Computed values

magnesium ruthenium oxide MgRuO4 [P21/c] by DFT-r2SCAN (remark: without LO-TO splitting) → ω_max(Γ) 748 1/cm
Be1 Cu2 S4 Si1 [I-42m] by DFT-r2SCAN (remark: without LO-TO splitting) → ω_max(Γ) 570 1/cm
In1 P1 S2 Se2 [P1] by r²SCAN+rVV10 (remark: without LO-TO splitting) → ω_max(Γ) 529 1/cm
T′-La2CuO4 [I4/mmm] by DFT-r2SCAN (remark: without LO-TO splitting) → ω_max(Γ) 493 1/cm [measured: La2CuO4 (Cmce): highest zone-centre phonon = 684 cm⁻¹ (10 K, infrared reflectance with Kramers-Kronig analysis)]